| Compound | Symmetry | System | Method | Remark | Result | experimental value |
|---|---|---|---|---|---|---|
| CeLaFe2Ge2 | P4mm | - | MS2 | doubtful | N(E) within ~0.2 eV of EF 0.728 states/eV per atom | - |
| CaCdCo₄O₈ (calcium cadmium cobalt oxide) | #216 | P = 20 GPa | DFT (PBE) | - | volume per atom 10 Å3/atom | - |
| PdSe2 | Pa-3 | -1% biaxial strain in the (111) plane | MACE-MPA-0 (machine-learned potential) | - | volume per atom 20 Å3/atom | unstrained PdSe2 (Pbca): volume = 21.20 Å³/atom (diffraction) |
| Nb₂S₅ (niobium sulfide) | #10 | P = 7.5 GPa | DFT (PBE) | - | N(E) within ~0.2 eV of EF 0.422 states/eV per atom | - |
| Ca₂TiVO₆ (calcium titanium vanadium oxide) | #123 | - | DFT (PBE) | doubtful | total magnetic moment per atom 0.1 μ_B/atom | - |
| K₂AgCoF₆ (potassium silver cobalt fluoride) | #225 | - | DFT (PBE) | doubtful: the average over energy may be far from the value at the Fermi level itself, and can even change the other way | N(E) within ~0.2 eV of EF 0.986 states/eV per atom | - |
| Li3As | P63/mmc | - | PET-OMAD-S (machine-learned potential) | - | elastic constant C44 19.99 GPa; polycrystalline Poisson's ratio ν (Hill average) 0.163; polycrystalline longitudinal sound velocity 5.431 km/s; speed of sound (shear waves, polycrystal) 3.448 km/s; θD from elastic constants 450.4 K | - |
| ScAl₃N₄ (scandium aluminum nitride) | #215 | - | DFT (PBEsol) | - | density ρ 3.323 g/cm^3; average nearest-neighbor distance 1.933 angstrom; unit-cell parameter a 4.497 angstrom; ⟨dNN⟩ (Sc site, 4-fold coordination) 2.044 angstrom | - |
| YSbTe₄ | #187 | - | DFT (PBE) | - | N(E) within ~0.2 eV of EF 0.534 states/eV per atom | - |
| LiMgZnMn3O8 | R3m | -2.25% biaxial strain in the (0001) plane | SevenNet-l3i5 (machine-learned potential) | - | ΔE vs. the undeformed cell 8.611 meV atom⁻¹; mean in-plane stress σ∥ (positive = tensile) -5.788 GPa | - |
| manganese bismuthide | #194 | - | LDA+SOC | - | total magnetic moment per atom 1.7 μ_B/atom | saturation moment per atom = 1.92 μB (NiAs type, low-temperature phase) |
| InZnAs | F-43m | - | PBE+D3(BJ) | - | volume per atom 24 Å3/atom | - |
| CdZnSSe | #25 | +0.8% isotropic strain within the (001) plane | HSE06@PBE | - | calculated VBM–CBM gap 1.8 eV | Cd0.5Zn0.5S0.5Se0.5 (wurtzite, P63mc): band gap = 2.43 eV (film, 300 K, optical transmission) |
| InGaSb₂ (indium gallium antimonide) | #156 | P = 1 GPa | DFT (PBE) | - | lowest optical phonon frequency at Γ (imaginary shown as negative) 30.49 cm⁻¹ | - |
| TaNb₂P₃ (tantalum niobium phosphide) | #38 | - | DFT (PBE) | - | density ρ 7.950 g/cm^3; average nearest-neighbor distance 2.544 angstrom; unit-cell parameter a 3.339 angstrom; lattice parameter b 3.326 angstrom; cell length c 17.30 angstrom; ⟨dNN⟩ (P site, 6-fold coordination) 2.545 angstrom | - |
| wurtzite magnesium telluride | #186 | uniaxial [11̄00] strain of +2% | DFT (PBEsol) | without LO-TO splitting | maximum zone-center phonon frequency (no LO-TO splitting) 258 cm⁻¹ | - |